First-principles data

crystal; symmetry; system; functional; remark; result; measured
ordered AlP₀.₆As₀.₂Sb₀.₂; R3m, rhombohedral; -; r2SCAN meta-GGA; without LO-TO splitting; highest Γ-point phonon frequency 459 cm⁻¹; -
ZrCu₄Ga; F-43m, cubic; -; HSE06 hybrid DFT; -; "DOS within ~0.4 eV of EF 0.485 states/eV per atom; largest normal-mode wavenumber at the simulation cell's Brillouin-zone center 324.5 cm⁻¹"; -
ordered Mg₀.₄Hg₀.₆Se₀.₂Te₀.₈; R3m, rhombohedral; keeping the Mg₂Hg₃STe₄ lattice; r2SCAN meta-GGA; -; "average nearest-neighbor distance 2.748 Å; average nearest-neighbor distance at the 4-coordinate Se site 2.711 Å"; -
PdPtAgGa; I4/mmm, tetragonal; -; HISS; -; lowest Γ-point phonon frequency excluding acoustic modes (imaginary reported as negative) 82.77 cm⁻¹; -
ordered Mg₀.₂Hg₀.₄Zn₀.₄S; I-4m2, tetragonal; -; DFT (PBEsol); -; Debye temperature from elastic constants 239.6 K; -
MoSiGe; P3₂12, trigonal; under 6 GPa; HISS; -; calculated VBM–CBM gap 0.63 eV; -
HfSnO; P3m1; -; r2SCAN+rVV10; -; lowest Γ-point phonon frequency excluding acoustic modes (imaginary reported as negative) 66.19 cm⁻¹; -
MgYIr₂Ga₂; P-3m1, trigonal; -; r2SCAN+rVV10; -; formation energy from the elements -0.71 eV per atom; -
HP3-SiS₂; -; (110) in-plane biaxial strain of -1.6%; DFT-LDA; -; "E_strained − E_unstrained 2.258 meV atom⁻¹; average in-plane stress (tensile positive) -1.111 GPa"; -
AgCNS; C2/c, monoclinic; -; DFT (PBEsol); without LO-TO splitting; highest Γ-point phonon frequency 2139 cm⁻¹; highest zone-centre phonon = 2150 cm⁻¹ (powder, Raman)
MgSO₄; I-4, tetragonal; ε_[001] = -0.5%, uniaxial; HSE06+BSE; -; "binding energy Eb of the lowest-energy direct exciton 2.021 eV; refractive index at 589 nm including excitonic effects 1.495"; unstrained MgSO4 (phase not stated): refractive index = 1.56 (293 K)
Ba₂NiAgN; P4/mmm, tetragonal; -; SOGGA; -; formation energy from the elements -0.38 eV per atom; -
ordered W₀.₅Mo₀.₅S₂; Amm2, orthorhombic; -; optB88-vdW; -; formation energy from the elements -1.10 eV per atom; -
LuIrF₆; R-3, rhombohedral; -; B3LYP+SOC; -; calculated VBM–CBM gap 4.29 eV; -
Ru2Al; P-3m1; -; HISS; not the ground state; calculated VBM–CBM gap 0.00 eV; -
Ta3PtN; Pmmm; -; MS-PBEl; -; DOS within ~0.2 eV of EF 0.644 states/eV per atom; -
ZrTi3Mo6Cr2; R3m; -; DFT-LDA; -; DOS within ~0.4 eV of EF 0.740 states/eV per atom; -
ordered Mg₀.₅Zn₀.₅Se₀.₅S₀.₅; P1, triclinic; (001) in-plane biaxial strain of +2.4%; r2SCAN meta-GGA; -; calculated min. direct gap 2.383 eV; -
ordered Mg₀.₅Zn₀.₅Se; Pmn2₁, orthorhombic; -; PET-OMat-S+D3(BJ) (machine-learned potential); -; mean atomic volume 24.4 Å^3/atom; -
Cs₃ReO₄; I-42m, tetragonal; -; r2SCAN+D3(BJ); -; static k value 8.9; -
CuHg₂ScSe₄; I-4, tetragonal; keeping the CuHg₂AlSe₄ lattice; ωB97X; -; calculated min. direct gap 6.032 eV; -
MgAlInS₄; P222, orthorhombic; -; DFT (PBEsol); -; CBM effective mass 0.24 m_0; -
ordered PdAl₀.₅Ga₀.₅; P4/mmm, tetragonal; -; DFT-LDA; without LO-TO splitting; highest Γ-point phonon frequency 262 cm⁻¹; -
Ca₂AlF₈; C2/m, monoclinic; under +4.5% shear between [100] and [010]; MVS; -; DOS within ~0.4 eV of EF 1.076 states/eV per atom; -
ordered AlSe₀.₇₅S₀.₂₅; Cm, monoclinic; -; HSE06+D3(BJ); -; incompressibility 37 GPa; -
MgV₂O₆; C2/m, monoclinic; -; AM05; -; mean atomic volume 13.0 Å^3/atom; volume = 11.28 Å³/atom (diffraction)
In₄Al₃P₂Sb₅; R3m, rhombohedral; -; r2SCAN meta-GGA; -; lowest Γ-point phonon frequency excluding acoustic modes (imaginary reported as negative) 24.54 cm⁻¹; -
Rb₃Sc₂AlSb₃H₃; R3, rhombohedral; -; DFT (PBEsol); -; formation energy from the elements -0.40 eV per atom; -
Sc₄ZrZn; P4/mmm, tetragonal; -; r2SCAN+SOC; -; DOS within ~0.4 eV of EF 1.180 states/eV per atom; -
ordered Mg₀.₂₅Zn₀.₇₅S₀.₇₅Te₀.₂₅; P3m1, trigonal; -; DFT (PBEsol); -; lowest Γ-point phonon frequency excluding acoustic modes (imaginary reported as negative) 37.32 cm⁻¹; -
Cs3TeO3F3; R3; -; r2SCAN+D4; -; "lowest Γ-point phonon frequency excluding acoustic modes (imaginary reported as negative) 32.37 cm⁻¹; ⟨ε∞⟩ 2.604; polarization-averaged long-wavelength refractive index 1.614; birefringence n∥ − n⊥ relative to the optic axis -0.013"; -
NbAuAl₂; P4/mmm, tetragonal; (100) in-plane biaxial strain of -1%; r2SCAN meta-GGA; -; mean atomic volume 15.9 Å^3/atom; -